DFT results

With PET-OMat-S (machine-learned potential), we obtain for Dy1 In4 Ti2 (#139) an elastic constant C44 of 46.13 GPa, a highest zone-centre vibration of the computed cell of 227.7 cm⁻¹, a Poisson's ratio (Hill average) of 0.263, a longitudinal speed of sound in a polycrystal of 4.096 km/s, a transverse speed of sound in a polycrystal of 2.323 km/s and an elastic Debye temperature of 274.4 K.
With rVV10, we obtain for a sheet of Cu2CrSe4 (I-42m) (3 layers) an ionization potential of 5.04 eV.
Calculations on C3 Ta2 Ti1 V3 (#156) with r2SCAN yield a lattice constant a of 2.992 Å and a lattice constant c of 14.16 Å.
Calculations on the (100) surface of Al2 Ba3 Ge1 Si1 (#44) (10.7 Å film) with HISS yield a density of states within about 0.2 eV of the Fermi level of 0.688 states/eV per atom.
Calculations on the (001) surface of Cd1 Ga2 O6 Sn1 (#15) (5.5 Å film) with HSE06 yield an electron affinity of 4.07 eV.
With r2SCAN, we obtain for a neutral Pd-on-Sb antisite (8-fold site) in CePdSb2 (P4/nmm) (32-atom cell, from the pure elements) a formation energy of 0.37 eV.
Calculations on a neutral Mg-on-Ge antisite defect ($\mathrm{Mg_{Ge}}$) in Ge1 Mg1 O8 P2 (#12) (48-atom cell) with HISS yield a calculated widest gap near the Fermi level of 4.638 eV, a calculated gap between filled and empty levels of 1.755 eV, a net spin moment of the cell of 2 μB and a largest spin moment on one atom of 0.545 μB.
With HSE06, we obtain for the (110) surface of Cu1 Ti3 (#123) (6.1 Å film) (remark: doubtful: it includes the strain energy of another functional's geometry) a surface energy of 2.02 J/m2.
Calculations on the (110) surface of P1 Rb1 S3 (#71) (5.4 Å film) with TASK yield a calculated smallest direct gap of 3.020 eV.
Calculations on Al1 La1 O8 Ta2 (#8) with HSE06 yield a formation energy of -3.11 eV/atom.
Calculations on Pt substituting for Mo in La2MoO6 (I41/acd) (1 in 4) with HSE06 (remark: doubtful) yield a calculated widest gap near the Fermi level of 1.544 eV. Experiment gives La2MoO6 (I41/acd) an optical gap of 3.65 eV (at an unstated temperature, by reflection spectroscopy, on a powder).
Calculations on the (11$\bar{2}$0) surface of Cs2 Fe1 H6 Na1 (#164) (9.2 Å film) with HSEsol (remark: doubtful: this k-mesh is coarse for a metal) yield an ionization potential of 3.67 eV.
With r2SCAN+D3(BJ), we obtain for a two-dimensional structure of Hf1 Pt2 S2 Se4 (#12) (2 layers) an ionization potential of 5.79 eV.
Calculations on Al4 As2 Ga1 Sb3 (#119) with PBEsol yield a lowest optical phonon at the zone centre (negative if imaginary) of 50.28 cm⁻¹.
With HSE06, we obtain for the (11$\bar{2}$0) surface of Be1 Na1 P1 (#194) (7.3 Å film) a calculated band gap of 2.48 eV.
Calculations on Ag substituting for Ni ($\mathrm{Ag_{Ni}}$) in Cu3Au-type Ni$_{3}$Sn (1 in 24) with LDA yield a density of states within about 0.4 eV of the Fermi level of 0.699 states/eV per atom.
Calculations on a two-dimensional structure of Ga1 Ni3 Te2 (#194) (4 layers) with r2SCAN+D3(BJ) yield a mean distance to the nearest neighbour of 2.444 Å, a height between the outermost atoms of 29.13 Å and a mean spacing of the layers of 8.043 Å.
With PBEsol, we obtain for Ge substituting for C (next to 2 Hf and 4 Ti) in Ti3Hf2C2N3 (C2) (1 in 10) a density of states within about 0.4 eV of the Fermi level of 0.346 states/eV per atom.
With PBEsol, we obtain for As2 Co2 Cu1 O8 (#2) a volume of 12.0 Å³/atom.
With r2SCAN, we obtain for Pt substituting for Au ($\mathrm{Pt_{Au}}$) (site 1 of 3) in Au1 Sb1 Sn1 (#146) (1 in 12) a lattice constant a of 6.839 Å, a lattice constant c of 16.87 Å, a mean distance from the doped site to its 7 nearest neighbours of 2.760 Å and a change in volume per atom of -0.648 %.
Calculations on the (110) surface of ScTa4Fe5 (P4/mmm) (4.3 Å film) with PBEsol+DMFT yield a largest lasting moment of a d shell in the paramagnet of 0.428 μB, a largest instantaneous moment of a d shell of 1.789 μB and a mass enhancement of the quasiparticles of 1.314.
With HSE06, we obtain for Fe1 Sc1 Zr2 (#62) a density of states within about 0.4 eV of the Fermi level of 0.764 states/eV per atom.
Calculations on In substituting for Zn ($\mathrm{In_{Zn}}$) (site 5 of 5) in Cd1 S2 Se4 Zn5 (#1) (1 in 10) with PBEsol yield a calculated widest gap near the Fermi level of 0.867 eV and a calculated gap between filled and empty levels of 0.000 eV.
With r2SCAN+D3(BJ)-ATM, we obtain for a two-dimensional structure of Br2 C1 Y2 (#166) (1 layer) (remark: doubtful) a hole mass (harmonic mean over directions) of 0.810 m_e.